First-principles data

Within PBEsol+D3(BJ), N (P63/mmc) (at 1 GPa) is found to have a theoretical band gap of 6.36 eV. Measurements on N2 (Pa-3) find an optical gap of 8.5 eV (film, 6 K, VUV absorption).
CaMo2O4 (I41/amd) was studied in DFT-LDA, where its theoretical band gap equals 0.00 eV.